Calculated properties

K2Tl2SnCl6 in C2/m was studied in r2SCAN+rVV10, where its volume equals 33 Å³ per atom.
Within r2SCAN, orthorhombic Mo₂W₃Nb₃ in Immm is found to have a volume of 16 Å³ per atom.
hexagonal Co₇V in P6̄m2 was studied in r2SCAN, where its volume equals 11 Å³ per atom.
monoclinic Fe₃MnP₂ in Pm was studied in r2SCAN, where its volume equals 11 Å³ per atom.
Within r2SCAN+rVV10, LaAgGeTe3 in P21/m is found to have a volume of 29 Å³ per atom.
orthorhombic AlKCs₂As₂ in Ibam was studied in r2SCAN+rVV10, where its volume equals 34 Å³ per atom.
Within r2SCAN, cubic Ir₄ScY in F4̄3m is found to have a volume of 17 Å³ per atom.
TbRhSn in P-62m was studied in r2SCAN, where its volume equals 21 Å³ per atom.
KBaHgAs in F-43m was studied in r2SCAN+rVV10, where its volume equals 31 Å³ per atom.
monoclinic AlNa₃Se₃ in P2₁/c was studied in r2SCAN+rVV10, where its volume equals 25 Å³ per atom. In the lab, AlNa3Se3 (P21/c) shows a volume of 25.46 Å³/atom (diffraction).
Within r2SCAN, monoclinic Ni₃Co₂Fe₂ in C2/m is found to have a volume of 11 Å³ per atom.
Within r2SCAN+rVV10, C14H10BrN3O3S in P-1 is found to have a volume of 11 Å³ per atom.
monoclinic SmNaK₂Cl₆ in P2₁/c was studied in r2SCAN+rVV10, where its volume equals 28 Å³ per atom.
BaSrPd2As4 in Amm2 was studied in r2SCAN, where its volume equals 23 Å³ per atom.
orthorhombic Cu₂PdCa₂ in Immm was studied in r2SCAN, where its volume equals 20 Å³ per atom.
Rb3V(PO4)2 in P-3m1 was studied in r2SCAN+U, where its volume equals 15 Å³ per atom.
Within r2SCAN+rVV10, C26H36N2O4 in P-1 is found to have a volume of 8 Å³ per atom.
Within r2SCAN, hexagonal RuMn₂ in P6₃/mmc is found to have a volume of 13 Å³ per atom.
cubic Al₂Hf in Fd3̄m was studied in r2SCAN, where its volume equals 17 Å³ per atom.
Within r2SCAN, orthorhombic ZnNi₃Y₂ in Fmmm is found to have a volume of 18 Å³ per atom.
Within r2SCAN+rVV10, orthorhombic NpPb₂RbCl₈ in Pmmm is found to have a volume of 29 Å³ per atom.
Within r2SCAN, V5P2N in Pbam is found to have a volume of 11 Å³ per atom.
Within r2SCAN+U, triclinic V₅Ba₅O₁₄ in P1 is found to have a volume of 14 Å³ per atom.
monoclinic Cd₂Cs₆O₅ in Cm was studied in r2SCAN+rVV10, where its volume equals 27 Å³ per atom.
monoclinic Sc₂CuB₄O₁₀ in P2₁/c was studied in r2SCAN+U, where its volume equals 8 Å³ per atom.
cubic PaInBa₂O₆ in Fm3̄m was studied in r2SCAN, where its volume equals 16 Å³ per atom.
orthorhombic Sn₂InMg in Cmcm was studied in r2SCAN, where its volume equals 27 Å³ per atom.
orthorhombic CuPtTa₂ in Pmm2 was studied in r2SCAN, where its volume equals 16 Å³ per atom.
Within r2SCAN, monoclinic CoSc₂P in P2₁/m is found to have a volume of 16 Å³ per atom.
Within r2SCAN, tetragonal Ir₂Ti₂Ca in I4/mmm is found to have a volume of 19 Å³ per atom.
Within r2SCAN, BaSr2Au6 in P6/mmm is found to have a volume of 27 Å³ per atom.
triclinic C₁₃H₁₅N₅O₂S in P1̄ was studied in r2SCAN+rVV10, where its volume equals 9 Å³ per atom.